Simulation summary

Al3InSe4 (Cm) was studied in LDA, where its calculated bandgap equals 1.08 eV. Within r2SCAN, a BiInO2(10-10) slab (P63/mmc) (14.5-Å-thick slab) is found to have an average nearest-neighbor distance of 2.226 Å, a distance between the top and bottom atomic planes of the slab of 13.74 Å and a smallest interatomic separation of 2.113 Å. Within HSE12s, Co2KSe2 (I4/mmm) is found to have a magnetic moment of 1.00 μB per atom. Within PET-OMAD-S (machine-learned potential), AlIn2AsSb2 (F222) is found to have a volume of 23.9 Å³ per atom. a Nb3TiC2N2(100) slab (I4/mmm) (6.6-Å-thick slab) was studied in HSE06, where its work function Φ equals 3.18 eV. Within AM05, a Sb-on-S substitution (SbS) in AgCNS (Pnnm) (1/16 substitution) is found to have a total spin magnetic moment of the cell of 1 μ_B and a largest on-site spin moment of 0.196 μ_B. Within MACE-MPA-0 (machine-learned potential), Mn2Ga3 (P4/m) is found to have an E_f of -0.11 eV atom⁻¹. Within r2SCAN, an Au-on-Pt substitution (AuPt) in fluorite-type Sn2Pt (Fm-3m) (1/8 substitution) is found to have an a of 6.514 Å, a mean distance between the dopant and its 8 nearest neighbours of 2.872 Å and a relative change in volume per atom of 1.397 %. a HgCd4S2Se3(11-20) slab (R3m) (6.4-Å-thick slab) was studied in HSE06, where its electron affinity χ equals 3.95 eV. Within HSE06, FeAl (Imma) is found to have a calculated bandgap of 0.00 eV. In experiments on FeAl (Pm-3m), the band gap is 0 eV (metallic, no gap). Within optB86b-vdW, a ZnLaSi(110) slab (I41md) (7.5-Å-thick slab) is found to have a work function Φ of 3.55 eV. The (10-10) surface of HfN (P63/mmc) (13.5 Å film) was studied in HSE06, where its work function Φ equals 3.89 eV. As measured, HfN (Fm-3m) has a work function of 3.7 eV. Within r2SCAN, a P-on-S substitution (PS) (site 2 of 2) in a sheet of In4Se3S (1/4 substitution) is found to have an electron affinity χ of 5.52 eV. Within PBEsol, Ti4C2GeSn (P-6m2) is found to have a bulk modulus of 159 GPa. Within HSE06, a Hg-on-Ag substitution (HgAg) (site 1 of 2) in Ag3F8 (P21/c) (8.33% Hg-doped) is found to have a DOS within ~0.4 eV of EF of 0.171 states/eV per atom. Within PBEsol, NiPtSr2O6 (R-3) is found to have an arithmetic mean of the Voigt and Reuss shear moduli of 51.23 GPa, a Hill-averaged Young's modulus of 139.3 GPa, an elastic modulus C11 of 253.4 GPa, an elastic modulus C12 of 159.0 GPa, an elastic modulus C13 of 109.1 GPa and an elastic modulus C33 of 239.6 GPa.